First-principles data

DFT (PBEsol) predicts that YLu2B6 (space group R-3m, #166) has an isotropic aggregate V_S of 4.594 km s⁻¹ and an elastic Debye temperature θ_D of 670.0 K.
In experiments on unstrained SiC (3C (β), F-43m), the Poisson's ratio is 0.14. In experiments on unstrained SiC (3C, F-43m), the Debye temperature is 1200 K (300 K). In experiments on unstrained SiC (cubic, F-43m), the longitudinal speed of sound is 11.2 km/s. In experiments on unstrained SiC (phase not stated), the transverse speed of sound is 7.27 km/s (approximate). DFT (PBEsol) predicts that 3C-SiC (space group F-43m) (-3.6% biaxial strain in the (001) plane) has a Poisson's ratio from the Hill-averaged bulk and shear moduli of 0.210, a v_L (polycrystal) of 12.41 km s⁻¹, an isotropic aggregate V_S of 7.522 km s⁻¹ and an elastic Debye temperature θ_D of 1155 K.
When LiBaF3 (Pm-3m) at ambient pressure is measured, the band gap is 9.8 eV. GW (G0W0 from PBE) gives LiBaF3 (lithium barium fluoride) (space group Pm-3m, #221) (P = 6 GPa) a calculated E_g^dir of 9.965 eV.
In experiments on Hf2Pd (I4/mmm), the volume is 19.48 Å³/atom (diffraction). SevenNet-0 (machine-learned potential) gives Hf2Pd (space group I4/mmm, #139) a volume per atom of 20 Å3/atom.